formula, symmetry, case, functional, average volume per atom [Å3/atom], observed
ordered Hf0.5Zr0.5S2, "P-4m2, #115", -, RPBE, 21, -
AlInO3, "R-3c, #167", -, DFT (PBE), 10, -
SrSi2, "P-3m1, #164", -, DFT (PBE), 24, SrSi2 (P4132): volume = 23.26 Å³/atom (diffraction)
GeSb2S4, "R-3m, #166", -1% biaxial strain in the (0001) plane, r2SCAN+rVV10, 22, -
GeVCSn, Pmm2, -, revPBE, 19, -
NaLiTa2O6, R3, -, DFT (PBEsol), 11, -
rock-salt HfN, Fm-3m, at 4.5 GPa, PET-OMat-S (machine-learned potential), 11, HfN (Fm-3m) at ambient pressure: volume = 11.53 Å³/atom (diffraction)
PbSrHfTiO6, "F-43m, #216", -, WC, 13, -
Al6N5Sb, "P3m1, #156", -, DFT (PBE), 13, -
HfZr2NbO8, "Pmm2, #25", -, MACE-MPA-0 (machine-learned potential), 11, -
ZrSiS, "P4/nmm, #129", +1.6% biaxial strain in the (110) plane, DFT (PBEsol), 17, unstrained ZrSiS (P4/nmm): volume = 16.95 Å³/atom (diffraction)
beta-GaN, -, at 3 GPa, DFT-LDA, 11, GaN (P63mc) at ambient pressure: volume = 11.52 Å³/atom (diffraction)
RbVMnO6, Imma, +1.5% biaxial strain in the (100) plane, DFT-LDA, 13, -
Zn2As2O7, "C2/m, #12", -2% biaxial strain in the (010) plane, PET-OMat-S (machine-learned potential), 12, "unstrained Zn2As2O7 (C2/c): volume = 12.13 Å³/atom (240 K, diffraction)"
Na2HCl, "R-3m, #166", -, revTPSS, 19, -
delafossite ScAgO2, -, -, DFT (PBE), 14, -